| Compound | Space group | System | Theory | Remark | Result | experiment |
|---|---|---|---|---|---|---|
| ZnTe | P6₄22, no. 181 | - | HSE06 hybrid DFT | - | unit-cell edge length a 4.312 Å; lattice parameter c 9.725 Å; D_calc 6.138 g/cm^3; ⟨d_NN⟩ 2.697 Å; shortest bond length from Zn to its first coordination sphere 2.697 Å; maximum first-shell bond length around zinc 2.697 Å | ZnTe (zincblende, F-43m): density = 5.636 g/cm³ |
| ordered Cd₀.₂Hg₀.₄Zn₀.₄S | R3m, no. 160 | - | r2SCAN meta-GGA | - | average electron effective mass 0.11 m₀ | - |
| CsK₂MnSe₄ | I4̄2m, no. 121 | - | RS-DDH | - | largest local spin magnetic moment μ_spin 3.040 μB | - |
| wolframite-type MnMoO4 | P2/c | -0.75% biaxial strain in the (001) plane | DFT (PBEsol) | - | largest local spin magnetic moment μ_spin 4.115 μB; elastic strain energy 0.915 meV per atom; direction-averaged in-plane stress σ_ip (positive for tension) -1.486 GPa | - |
| CuF3 | C2/m | - | r2SCAN+D3(BJ) | - | magnetic moment 0.5 μ_B/atom | - |
| NdVO₃ | Pm3̄m, no. 221 | - | DFT (PBEsol) | - | ΔH_f -3.0 eV/atom | - |
| PuRh3 | Pm-3m | +3.6% biaxial strain in the (111) plane | r2SCAN+SOC | - | V/N 16 Å³/atom | unstrained PuRh3 (Pm-3m): volume = 16.51 Å³/atom (diffraction) |
| MnFe₂Pt₂Ni₅ | P4/mmm, no. 123 | -0.5% strain applied along the [100] axis | CHGNet 0.3.0 (machine-learned potential) | - | V/N 12 Å³/atom | - |
| Li₂MgSnS₄ | Pc, no. 7 | - | MACE-MPA-0 (machine-learned potential) | - | lowest q = 0 optical phonon frequency ν_opt (minus sign if imaginary) 63.13 cm-1 | - |
| Ba₂Lu₂O₅ | Ima2, no. 46 | +1.5% equibiaxial strain in (100) | PBEsol+D3(BJ) | - | computed minimum direct energy gap 2.342 eV | - |
| NiCu₄ | P4₂/m, no. 84 | - | EAM (force field) | without LO-TO splitting | ω_max(Γ) 287 cm-1 | - |
| CaTl₂Bi₂ | Cmcm, no. 63 | - | DFT (PBEsol) | - | lowest q = 0 optical phonon frequency ν_opt (minus sign if imaginary) 14.89 cm-1 | - |
| Zr₂VS₄Se₂ | P3m1, no. 156 | 6 GPa | HSE06+D3(BJ) | - | mean density of states in a window of roughly ±0.2 eV centred on E_F 0.103 states/eV per atom; spin polarisation near the Fermi level 11.85 %; largest local spin magnetic moment μ_spin 1.331 μB | - |
| LaScPd₂InGa | P2₁/m, no. 11 | - | r2SCAN meta-GGA | - | ΔH_f -0.9 eV/atom | - |
| SnTe₂ | I4/mcm, no. 140 | - | DFT (PBEsol) | - | D_calc 6.795 g/cm^3; ⟨d_NN⟩ 2.966 Å; unit-cell edge length a 6.839 Å; lattice parameter c 7.814 Å; mean distance between the tin site and the 8 closest atoms 3.269 Å | - |
| HfZr₂S₄Se₂ | P3̄m1, no. 164 | - | HSE06+D3(BJ) | - | computed minimum direct energy gap 2.040 eV; 50th-percentile optical transition energy 4.836 eV | - |
| MnCoPtAl | F4̄3m, no. 216 | -0.5% equibiaxial strain in (110) | TPSS | - | magnetic moment 1.3 μ_B/atom | - |
| MgScZr | I4mm, no. 107 | - | DFT (PBEsol) | - | K_0 61 GPa | - |
| La₂NSeF | C2/m, no. 12 | - | M06-HF | - | computed minimum direct energy gap 8.101 eV | - |
| Cd₄LaZn | Pmma, no. 51 | - | PET-OMAD-S (machine-learned potential) | without LO-TO splitting | ω_max(Γ) 185 cm-1 | - |
| SrAgSn | P6̄m2, no. 187 | - | MACE-MPA-0 (machine-learned potential) | without LO-TO splitting | ω_max(Γ) 127 cm-1 | - |
| Mn₅Ta | P6̄2m, no. 189 | - | r2SCAN+rVV10 | - | V/N 15 Å³/atom | - |
| Nb7Mo | P4/mmm | +1.5% biaxial strain in the (110) plane, other dimensions held | DFT (PBEsol) | - | mean density of states in a window of roughly ±0.2 eV centred on E_F 1.312 states/eV per atom; direction-averaged in-plane stress σ_ip (positive for tension) 5.744 GPa | - |
| V₂Cr₃ | I4/mmm, no. 139 | -2% equibiaxial strain in (001) | r2SCAN meta-GGA | - | unit-cell edge length a 2.817 Å; lattice parameter c 14.65 Å; D_calc 7.365 g/cm^3; ⟨d_NN⟩ 2.445 Å; shortest bond length from V to its first coordination sphere 2.469 Å; maximum first-shell bond length around vanadium 2.918 Å | - |
| L12 UAl₃ | - | +1.5% strain applied along the [001] axis | DFT-LDA | not the ground state | magnetic moment 0.5 μ_B/atom | - |
| K₂MnSe₂ | Ibam, no. 72 | - | r2SCAN meta-GGA | not the ground state | K_0 24 GPa | - |
| C₁₆H₁₅ | P1̄, no. 2 | - | rVV10 | - | ΔH_f -0.1 eV/atom | - |
| UIrGa₅ | P4/mmm, no. 123 | - | DFT (PBEsol) | - | magnetic moment 0.0 μ_B/atom | - |
| MgFe₂Pd₉ | I4/mmm, no. 139 | I4/mmm ordered phase, 67% dissimilar pairs | MACE-MPA-0 (machine-learned potential) | - | K_0 150 GPa | - |
| TaCu₆Al₅ | Cmmm, no. 65 | +1.6% equibiaxial strain in (001) | r2SCAN meta-GGA | - | mean density of states in a window of roughly ±0.4 eV centred on E_F 0.375 states/eV per atom; elastic strain energy 1.622 meV per atom; direction-averaged in-plane stress σ_ip (positive for tension) 0.978 GPa | - |
| Ga5Al3Se5S3 | P3m1 | +1.5% uniaxial strain along [1-100] | rSCAN | - | computed minimum direct energy gap 1.745 eV | - |
| TiPt₂S₃Se₃ | R3, no. 146 | - | HSE06 hybrid DFT | - | computed minimum direct energy gap 1.661 eV | - |